Relaxed structures from a DFT study of Cu on Bi's site in Bi2Se3 (R-3m)

They can include metastable forms and reference structures, such as a clean host or a free molecule. Learned potentials proposed many of the starting structures, and made any amorphous part.

A periodic cell (Bi19CuSe30, charge -1, net moment 1 μB), relaxed in HSE06:
50
Lattice="-10.3616 3.5894 0 -4.1447 -4.7858 -9.76 -6.217 -5.9823 9.76" pbc="T T T"
Bi -12.439 -2.38 -7.856
Bi -8.288 -2.386 -7.853
Se -14.524 -3.588 -6.327
Se -10.353 -3.562 -6.331
Se -6.219 -3.567 -6.33
Se -12.404 0.05 -6.349
Se -16.601 -4.791 -3.459
Se -12.433 -4.797 -3.46
Se -14.488 -1.219 -3.452
Se -8.28 -4.779 -3.423
Se -10.297 -1.239 -3.378
Se -6.227 -1.24 -3.425
Bi -18.689 -5.982 -1.905
Bi -14.529 -5.961 -1.924
Bi -10.375 -5.988 -1.926
Bi -6.202 -5.999 -1.917
Bi -12.435 -2.418 -1.886
Bi -8.261 -2.408 -1.864
Bi -4.137 -2.413 -1.911
Bi -10.36 1.192 -1.852
Se -14.494 -3.677 -0.097
Se -16.586 -7.189 -0.032
Se -12.438 -7.192 -0.038
Se -8.286 -7.187 -0.028
Se -10.353 -3.601 -0.01
Se -8.317 0.005 0.008
Se -4.155 -0.003 -0.019
Se -6.004 -3.698 0.135
Se -12.627 -0.123 0.135
Cu -14.491 -1.054 1.764
Bi -10.357 -8.343 1.919
Bi -8.187 -4.773 1.913
Bi -16.52 -4.71 1.872
Bi -12.453 -4.724 1.876
Bi -10.434 -1.204 1.902
Bi -2.139 -1.235 1.947
Bi -6.161 -1.242 1.957
Se -5.885 -5.81 3.149
Se -12.739 -2.234 3.147
Se -14.494 -5.953 3.416
Se -10.341 -5.948 3.419
Se -8.284 -2.407 3.445
Se -4.139 -2.422 3.383
Se -8.276 -7.222 6.32
Se -10.409 -3.671 6.275
Se -14.582 -3.638 6.341
Se -6.238 -3.6 6.297
Bi -8.325 -4.786 7.814
Bi -12.444 -4.795 7.854
Se -6.213 -5.969 9.736

A periodic cell (Bi19CuSe30, charge -2), relaxed in HSE06:
50
Lattice="-10.3616 3.5894 0 -4.1447 -4.7858 -9.76 -6.217 -5.9823 9.76" pbc="T T T"
Bi -12.44 -2.397 -7.893
Bi -8.284 -2.386 -7.874
Se -10.345 -3.585 -6.37
Se -6.231 -3.589 -6.366
Se -12.437 0.015 -6.374
Se -14.511 -3.596 -6.34
Se -16.582 -4.772 -3.452
Se -12.434 -4.78 -3.458
Se -14.529 -1.206 -3.461
Se -6.22 -1.22 -3.456
Se -8.292 -4.796 -3.435
Se -10.412 -1.201 -3.45
Bi -18.672 -6.016 -1.939
Bi -10.37 -5.981 -1.932
Bi -6.208 -5.979 -1.905
Bi -14.516 -5.913 -1.879
Bi -12.426 -2.377 -1.92
Bi -8.235 -2.414 -1.863
Bi -4.158 -2.403 -1.92
Bi -10.426 1.142 -1.88
Se -14.525 -3.631 -0.064
Se -6.252 -3.572 -0.053
Se -12.414 0.008 -0.054
Se -16.586 -7.191 -0.042
Se -12.442 -7.188 -0.044
Se -8.296 -7.18 -0.023
Se -10.378 -3.584 -0.037
Se -8.291 0.012 -0.045
Se -4.142 0.002 -0.018
Bi -10.365 -8.371 1.88
Bi -8.202 -4.799 1.919
Bi -16.532 -4.7 1.906
Bi -12.447 -4.706 1.91
Bi -6.186 -1.276 1.902
Bi -2.121 -1.269 1.896
Bi -10.428 -1.214 1.897
Cu -14.5 -1.188 3.006
Se -10.359 -5.963 3.391
Se -6.184 -5.965 3.415
Se -14.498 -5.945 3.435
Se -12.436 -2.37 3.403
Se -8.282 -2.398 3.424
Se -4.142 -2.41 3.396
Se -8.327 -7.207 6.304
Se -14.492 -3.576 6.272
Se -10.358 -3.631 6.288
Se -6.226 -3.595 6.286
Bi -12.46 -4.758 7.797
Bi -8.327 -4.779 7.806
Se -16.557 -2.391 9.732

A periodic cell (Bi19CuSe30, charge -1, net moment 1 μB), relaxed in HSE06:
50
Lattice="-10.3616 3.5894 0 -4.1447 -4.7858 -9.76 -6.217 -5.9823 9.76" pbc="T T T"
Bi -12.435 -2.378 -7.863
Bi -8.282 -2.408 -7.864
Se -14.53 -3.593 -6.351
Se -10.354 -3.593 -6.362
Se -6.216 -3.601 -6.371
Se -12.414 0.033 -6.366
Se -12.442 -4.791 -3.453
Se -14.518 -1.217 -3.461
Se -6.229 -1.21 -3.459
Se -16.599 -4.786 -3.441
Se -8.293 -4.801 -3.43
Se -10.406 -1.209 -3.442
Bi -18.668 -6.009 -1.927
Bi -10.368 -5.982 -1.928
Bi -6.212 -5.984 -1.904
Bi -14.516 -5.921 -1.881
Bi -12.434 -2.379 -1.931
Bi -8.247 -2.418 -1.873
Bi -4.171 -2.397 -1.941
Bi -10.435 1.147 -1.887
Se -14.512 -3.637 -0.062
Se -6.233 -3.565 -0.059
Se -16.592 -7.18 -0.016
Se -12.446 -7.192 -0.036
Se -8.283 -7.178 -0.014
Se -10.348 -3.599 -0.01
Se -12.435 -0.001 -0.043
Se -8.329 -0.005 -0.012
Se -4.143 -0.02 -0.016
Se -0.012 -0.011 -0.009
Bi -10.343 -8.372 1.893
Bi -12.44 -4.775 1.869
Bi -8.185 -4.763 1.889
Bi -16.488 -4.716 1.873
Bi -10.441 -1.19 1.87
Bi -6.227 -1.236 1.862
Bi -2.108 -1.248 1.862
Cu -14.392 -1.082 2.956
Se -14.483 -5.975 3.417
Se -10.335 -5.951 3.38
Se -6.04 -5.908 3.384
Se -12.505 -2.423 3.401
Se -8.302 -2.376 3.391
Se -4.186 -2.369 3.407
Se -8.314 -7.194 6.289
Se -14.504 -3.591 6.304
Se -10.38 -3.63 6.284
Se -6.235 -3.606 6.307
Bi -12.454 -4.759 7.79
Bi -8.333 -4.785 7.8

A periodic cell (Bi19CuSe30), relaxed in HSE06:
50
Lattice="-10.3616 3.5894 0 -4.1447 -4.7858 -9.76 -6.217 -5.9823 9.76" pbc="T T T"
Bi -12.446 -2.374 -7.849
Bi -8.284 -2.387 -7.841
Se -12.384 0.072 -6.353
Se -14.517 -3.576 -6.306
Se -10.364 -3.54 -6.316
Se -6.199 -3.542 -6.311
Se -16.606 -4.801 -3.476
Se -12.429 -4.804 -3.479
Se -14.464 -1.219 -3.462
Se -8.278 -4.763 -3.423
Se -10.262 -1.249 -3.373
Se -6.229 -1.239 -3.417
Bi -14.535 -5.986 -1.955
Bi -18.701 -5.971 -1.894
Bi -10.376 -5.994 -1.932
Bi -6.199 -6.026 -1.948
Bi -12.445 -2.454 -1.91
Bi -8.282 -2.41 -1.876
Bi -4.133 -2.416 -1.918
Bi -10.315 1.216 -1.852
Se -14.483 -3.709 -0.135
Se -16.581 -7.167 -0.021
Se -12.438 -7.172 -0.03
Se -8.272 -7.181 -0.039
Se -10.342 -3.605 0.006
Se -8.344 0.011 0.039
Se -4.165 -0.012 -0.015
Se -5.919 -3.761 0.217
Se -12.718 -0.183 0.225
Cu -14.5 -1.154 1.597
Bi -12.469 -4.762 1.834
Bi -16.517 -4.748 1.832
Bi -10.349 -8.336 1.921
Bi -8.219 -4.749 1.908
Bi -10.406 -1.174 1.903
Bi -6.135 -1.221 2.027
Bi -2.155 -1.214 2.017
Se -5.784 -5.74 3.069
Se -12.859 -2.173 3.061
Se -14.497 -5.96 3.408
Se -10.347 -5.944 3.417
Se -8.3 -2.402 3.464
Se -4.136 -2.303 3.511
Se -8.273 -7.22 6.328
Se -10.437 -3.705 6.262
Se -14.59 -3.646 6.343
Se -6.252 -3.608 6.298
Bi -8.325 -4.8 7.82
Bi -12.429 -4.818 7.871
Se -6.221 -5.964 9.727

A periodic cell (Bi19CuSe30, charge -1, net moment 1 μB), relaxed in DD-RSH-CAM:
50
Lattice="-10.3616 3.5894 0 -4.1447 -4.7858 -9.76 -6.217 -5.9823 9.76" pbc="T T T"
Bi -12.438 -2.38 -7.849
Bi -8.288 -2.386 -7.849
Se -14.524 -3.585 -6.311
Se -10.353 -3.563 -6.315
Se -6.218 -3.568 -6.317
Se -12.407 0.049 -6.328
Se -16.6 -4.79 -3.477
Se -12.435 -4.798 -3.477
Se -14.492 -1.219 -3.472
Se -8.284 -4.78 -3.442
Se -10.306 -1.236 -3.407
Se -6.224 -1.235 -3.447
Bi -18.685 -5.977 -1.911
Bi -14.529 -5.968 -1.934
Bi -10.375 -5.986 -1.929
Bi -6.204 -5.996 -1.924
Bi -12.437 -2.416 -1.895
Bi -8.271 -2.399 -1.882
Bi -4.135 -2.411 -1.92
Bi -10.357 1.199 -1.871
Se -14.495 -3.667 -0.09
Se -16.586 -7.19 -0.032
Se -12.439 -7.192 -0.038
Se -8.287 -7.185 -0.027
Se -10.354 -3.596 -0.013
Se -8.313 0.006 0.005
Se -4.154 -0.002 -0.019
Se -6.016 -3.685 0.123
Se -12.619 -0.114 0.124
Cu -14.492 -1.086 1.785
Bi -10.355 -8.34 1.926
Bi -8.187 -4.776 1.924
Bi -16.525 -4.711 1.885
Bi -12.447 -4.724 1.888
Bi -10.438 -1.21 1.913
Bi -6.171 -1.237 1.95
Bi -2.129 -1.232 1.94
Se -5.93 -5.837 3.203
Se -12.694 -2.262 3.202
Se -14.493 -5.953 3.435
Se -10.339 -5.948 3.44
Se -4.139 -2.425 3.394
Se -8.283 -2.403 3.461
Se -8.274 -7.218 6.296
Se -10.404 -3.666 6.259
Se -14.575 -3.633 6.321
Se -6.236 -3.598 6.281
Bi -12.444 -4.795 7.847
Bi -8.322 -4.788 7.808
Se -6.212 -5.97 9.738

A periodic cell (Bi19CuSe30, charge -2), relaxed in DD-RSH-CAM:
50
Lattice="-10.3616 3.5894 0 -4.1447 -4.7858 -9.76 -6.217 -5.9823 9.76" pbc="T T T"
Bi -12.442 -2.399 -7.887
Bi -8.284 -2.381 -7.867
Se -10.346 -3.581 -6.355
Se -6.23 -3.586 -6.352
Se -12.437 0.013 -6.36
Se -14.512 -3.597 -6.321
Se -16.585 -4.775 -3.468
Se -12.437 -4.783 -3.475
Se -14.53 -1.207 -3.479
Se -10.41 -1.201 -3.462
Se -6.219 -1.22 -3.472
Se -8.293 -4.794 -3.448
Bi -18.671 -6.015 -1.944
Bi -10.372 -5.981 -1.94
Bi -6.206 -5.977 -1.91
Bi -14.516 -5.918 -1.886
Bi -12.43 -2.377 -1.925
Bi -8.237 -2.411 -1.869
Bi -4.159 -2.406 -1.924
Bi -10.424 1.146 -1.886
Se -14.524 -3.626 -0.065
Se -12.42 0.003 -0.052
Se -16.587 -7.192 -0.042
Se -12.442 -7.189 -0.046
Se -8.296 -7.18 -0.024
Se -10.379 -3.585 -0.039
Se -6.248 -3.576 -0.049
Se -8.289 0.015 -0.048
Se -4.143 0.004 -0.02
Bi -10.366 -8.372 1.885
Bi -8.206 -4.801 1.924
Bi -16.536 -4.705 1.91
Bi -12.445 -4.711 1.913
Bi -6.188 -1.269 1.905
Bi -2.118 -1.264 1.901
Bi -10.419 -1.215 1.9
Cu -14.498 -1.188 3.003
Se -10.361 -5.965 3.406
Se -6.213 -5.982 3.442
Se -12.404 -2.388 3.428
Se -8.278 -2.398 3.442
Se -4.142 -2.374 3.422
Se -14.499 -5.941 3.454
Se -8.328 -7.209 6.291
Se -14.496 -3.575 6.253
Se -10.356 -3.631 6.273
Se -6.223 -3.597 6.267
Bi -12.46 -4.759 7.788
Bi -8.322 -4.78 7.799
Se -16.557 -2.391 9.73

A periodic cell (Bi19CuSe30, charge -1, net moment 1 μB), relaxed in DD-RSH-CAM:
50
Lattice="-10.3616 3.5894 0 -4.1447 -4.7858 -9.76 -6.217 -5.9823 9.76" pbc="T T T"
Bi -12.429 -2.369 -7.852
Bi -8.287 -2.415 -7.859
Se -14.517 -3.589 -6.331
Se -10.355 -3.594 -6.337
Se -6.215 -3.598 -6.346
Se -12.414 0.037 -6.333
Se -16.602 -4.786 -3.469
Se -12.437 -4.789 -3.47
Se -8.289 -4.795 -3.46
Se -14.523 -1.219 -3.482
Se -10.408 -1.205 -3.472
Se -6.223 -1.213 -3.476
Bi -18.666 -5.998 -1.931
Bi -10.361 -5.982 -1.939
Bi -6.218 -5.983 -1.914
Bi -14.516 -5.923 -1.889
Bi -12.432 -2.375 -1.938
Bi -8.25 -2.418 -1.883
Bi -4.162 -2.399 -1.939
Bi -10.445 1.146 -1.894
Se -14.514 -3.631 -0.053
Se -16.589 -7.173 -0.016
Se -12.444 -7.186 -0.035
Se -8.286 -7.179 -0.013
Se -10.35 -3.597 -0.018
Se -6.236 -3.572 -0.049
Se -12.456 -0.009 -0.023
Se -8.317 0.001 -0.008
Se -4.145 -0.011 -0.022
Se -10.373 3.575 -0.002
Bi -10.337 -8.369 1.906
Bi -12.433 -4.782 1.867
Bi -8.215 -4.764 1.89
Bi -16.5 -4.722 1.88
Bi -10.419 -1.186 1.867
Bi -6.234 -1.228 1.855
Bi -2.095 -1.238 1.867
Cu -14.402 -1.126 2.924
Se -14.481 -5.972 3.433
Se -10.343 -5.958 3.411
Se -6.109 -5.918 3.41
Se -12.428 -2.435 3.435
Se -8.298 -2.372 3.413
Se -4.19 -2.35 3.438
Se -8.319 -7.204 6.269
Se -14.512 -3.587 6.286
Se -10.371 -3.634 6.264
Se -6.237 -3.605 6.282
Bi -12.444 -4.757 7.782
Bi -8.332 -4.794 7.792

A periodic cell (Bi19CuSe30), relaxed in DD-RSH-CAM with forces of up to 0.11 eV/Å left:
50
Lattice="-10.3616 3.5894 0 -4.1447 -4.7858 -9.76 -6.217 -5.9823 9.76" pbc="T T T"
Bi -12.442 -2.372 -7.843
Bi -8.282 -2.387 -7.837
Se -14.516 -3.574 -6.301
Se -10.361 -3.543 -6.308
Se -6.2 -3.546 -6.299
Se -12.386 0.075 -6.346
Se -16.607 -4.803 -3.48
Se -12.434 -4.809 -3.485
Se -14.463 -1.221 -3.469
Se -8.282 -4.771 -3.439
Se -10.259 -1.245 -3.376
Se -6.229 -1.233 -3.424
Bi -14.535 -5.995 -1.959
Bi -6.202 -6.021 -1.954
Bi -18.699 -5.975 -1.9
Bi -10.375 -5.991 -1.935
Bi -12.437 -2.451 -1.917
Bi -8.276 -2.42 -1.881
Bi -4.137 -2.416 -1.92
Bi -10.322 1.217 -1.863
Se -14.483 -3.697 -0.135
Se -16.581 -7.169 -0.018
Se -12.436 -7.174 -0.029
Se -8.273 -7.179 -0.037
Se -10.342 -3.603 0.003
Se -8.34 0.007 0.032
Se -4.165 -0.013 -0.016
Se -5.934 -3.753 0.203
Se -12.71 -0.174 0.212
Cu -14.503 -1.145 1.6
Bi -12.464 -4.76 1.842
Bi -16.517 -4.746 1.838
Bi -10.354 -8.339 1.924
Bi -8.22 -4.75 1.91
Bi -10.408 -1.18 1.911
Bi -6.135 -1.227 2.031
Bi -2.157 -1.217 2.017
Se -5.788 -5.743 3.079
Se -12.86 -2.178 3.073
Se -14.496 -5.955 3.415
Se -10.345 -5.942 3.429
Se -8.301 -2.402 3.478
Se -4.135 -2.311 3.527
Se -10.432 -3.703 6.249
Se -8.279 -7.218 6.322
Se -14.581 -3.647 6.341
Se -6.255 -3.605 6.293
Bi -8.324 -4.799 7.816
Bi -12.429 -4.813 7.866
Se -6.225 -5.967 9.731

A periodic cell (Bi19CuSe30, net moment 2 μB), relaxed in DD-RSH-CAM with forces of up to 0.12 eV/Å left:
50
Lattice="-10.3616 3.5894 0 -4.1447 -4.7858 -9.76 -6.217 -5.9823 9.76" pbc="T T T"
Bi -12.456 -2.389 -7.842
Bi -8.305 -2.369 -7.848
Se -14.526 -3.591 -6.294
Se -10.368 -3.559 -6.295
Se -6.233 -3.544 -6.298
Se -12.436 0.064 -6.324
Se -16.588 -4.785 -3.491
Se -12.445 -4.79 -3.494
Se -8.287 -4.77 -3.467
Se -14.5 -1.205 -3.487
Se -10.306 -1.243 -3.402
Se -6.219 -1.248 -3.443
Bi -14.522 -5.967 -1.953
Bi -10.376 -5.99 -1.953
Bi -18.678 -5.979 -1.907
Bi -6.2 -5.987 -1.947
Bi -12.437 -2.41 -1.905
Bi -8.27 -2.412 -1.894
Bi -4.134 -2.412 -1.914
Bi -10.34 1.2 -1.866
Se -12.45 -7.195 -0.051
Se -14.517 -3.668 -0.085
Se -10.344 -10.747 -0.03
Se -16.587 -7.191 -0.033
Se -8.309 -7.189 -0.048
Se -10.378 -3.598 -0.019
Se -8.284 0.026 0.016
Se -4.13 0.007 -0.017
Se -6.002 -3.7 0.139
Se -12.615 -0.127 0.155
Cu -14.49 -1.162 1.704
Bi -10.369 -8.327 1.935
Bi -8.179 -4.76 1.926
Bi -16.551 -4.715 1.888
Bi -12.45 -4.722 1.894
Bi -10.441 -1.215 1.913
Bi -6.154 -1.242 1.989
Bi -2.147 -1.224 1.99
Se -5.931 -5.834 3.192
Se -12.684 -2.261 3.203
Se -14.523 -5.943 3.433
Se -10.349 -5.932 3.441
Se -4.126 -2.408 3.441
Se -8.266 -2.406 3.478
Se -10.382 -3.666 6.245
Se -8.267 -7.234 6.3
Se -14.56 -3.648 6.324
Se -6.214 -3.6 6.265
Bi -8.308 -4.796 7.8
Bi -12.431 -4.804 7.851
